A Ti substitutional on Sc (site 1 of 3) in ordered Sc0.5Al0.5N (space group P4mm) (substitution level 1/12) was studied in HSE06 (remark: doubtful), where its calculated largest spacing between adjacent energy levels near the Fermi level equals 0.784 eV.

β-potassium silanide was studied in HSE06, where its calculated largest spacing between adjacent energy levels near the Fermi level equals 3.299 eV and its calculated energy gap between occupied and unoccupied states equals 3.299 eV.

Experimentally, HfS3 (P21/m) has an optical gap of 2.8 eV (ZrSe3 type, optical absorption). Within rVV10, hafnium trisulfide (space group P2_1/m) is found to have a calculated largest spacing between adjacent energy levels near the Fermi level of 1.171 eV and a calculated energy gap between occupied and unoccupied states of 1.171 eV.

Measurements on SrZnO2 (Pnma) find a band gap of 3.95 eV (nanostructure, optical absorption edge). A neutral Sr vacancy in SrZnO2 (space group P3121) (36-atom cell) was studied in HSE06, where its calculated largest spacing between adjacent energy levels near the Fermi level equals 3.281 eV, its calculated energy gap between occupied and unoccupied states equals 0.094 eV, its net μ_spin per cell equals 2 μ_B and its highest spin moment of any atom equals 0.397 μ_B.

Within GW (G₀W₀@r²SCAN), a P substitutional on Al in magnesium aluminate (space group I4_1/amd) (substitution level 1/8) is found to have a calculated largest spacing between adjacent energy levels near the Fermi level of 4.514 eV and a calculated energy gap between occupied and unoccupied states of 4.514 eV.

Within MS0, Ag2HgGeS2Se2 (space group C2) is found to have a calculated largest spacing between adjacent energy levels near the Fermi level of 0.216 eV and a calculated energy gap between occupied and unoccupied states of 0.216 eV.

Within LDA, Ga7PAs6 (space group Cm) is found to have a calculated largest spacing between adjacent energy levels near the Fermi level of 0.411 eV and a calculated energy gap between occupied and unoccupied states of 0.411 eV.

Within HISS, Ga substituting for Si in SiWO5 (space group C2/c) (1 in 4) (remark: doubtful) is found to have a calculated largest spacing between adjacent energy levels near the Fermi level of 4.306 eV.